We ran SCAN on monoclinic LaYO3 (lanthanum yttrium oxide) (space group No. 10) and found that its calculated energy band gap is 4.20 eV.
We ran MACE-MPA-0 (machine-learned potential) on P substituting for O (P(O)) in rutile titanium dioxide (substitution level 1/16) and found that its energy of substitution is 6.98 eV.
We ran GGA-PBEsol on monoclinic ordered Sc0.4In0.2Al0.1Ga0.3N (space group No. 8) and found that its average distance from Al to its 6 nearest neighbors is 2.112 Å and its average distance from Ga to its 6 nearest neighbors is 2.150 Å.
When the (11-20) surface of trigonal ordered Cd0.5Zn0.5O (space group No. 156) (film 3.4 angstroms in thickness) is calculated with PBE+D3(BJ), the CBM depth below vacuum is 4.34 eV.
When the (001) surface of ZrTi2N3 (space group Immm) (13.8 Å film) is calculated with GGA-PBEsol, the surface energy per unit area is 3.06 J/m^2.
When triclinic Sn3Pb5S2Se2Te4 (space group No. 1) is calculated with MACE-MPA-0 (machine-learned potential), the bulk modulus B0 is 32 GPa.
We ran GGA-PBEsol on the (11-20) surface of Ga2AlP3 (space group P3m1) (3.9 Å film) and found that its ⟨dNN⟩ is 2.285 Å, its film thickness (nucleus to nucleus) is 2.353 Å and its minimum distance between any two atoms is 2.279 Å.
We ran B3LYP on Se substituting for N (Se(N)) (site 6 of 8) in monoclinic ordered Sn0.5Si2.5N4 (space group No. 6) (substitution level 1/16) and found that its calculated gap between the highest occupied and lowest unoccupied levels is 1.329 eV, its total magnetization of the cell is 1 μB and its maximum local spin moment is 0.301 μB.
Experiment gives Cu2O (cuprite, Pn-3m) an electron affinity of 3.3 eV (approximate). We ran GGA-PBEsol on the (111) surface of cubic Cu2O (cuprous oxide) (space group No. 224) (film 9.8 angstroms in thickness) and found that its CBM depth below vacuum is 4.31 eV.
We ran GGA-PBE on a (100) film of AlCu (about 9 Å thick, with Pt for the outermost Al) (remark: doubtful) and found that its density of states N(E) averaged over approximately EF ± 0.2 eV is 0.311 states/eV per atom.
We ran SevenNet-l3i5 (machine-learned potential) on Ti2Co2NiSi4 (space group P3m1) and found that its cell volume per atom is 14.1 Å³ per atom.
We ran GGA-PBE on a neutral Si-on-Ge antisite in Si4GeC3 (space group Cm) (32-atom cell) and found that its average displacement of first-nearest-neighbor atoms away from the defect site is -0.029 Å and its maximum host-atom displacement is 0.030 Å.
We ran GGA-PBE on the (11-20) surface of CuPt-ordered GaAlAs2 (space group R3m) (4.0 Å film) and found that its ionisation energy is 5.46 eV.
We ran LDA on rocksalt hafnium nitride and found that its density of states N(E) averaged over approximately EF ± 0.4 eV is 0.292 states/eV per atom.
When orthorhombic ordered Hf0.5Ti0.5GeSi (space group No. 22) is calculated with GGA-PBEsol, the cell volume per atom is 15.7 Å³ per atom.
Measurements on Au (Fm-3m) find a volume of 16.88 Å³/atom (293 K, diffraction). We ran GGA-PBEsol on body-centered cubic gold and found that its cell volume per atom is 17.1 Å³ per atom.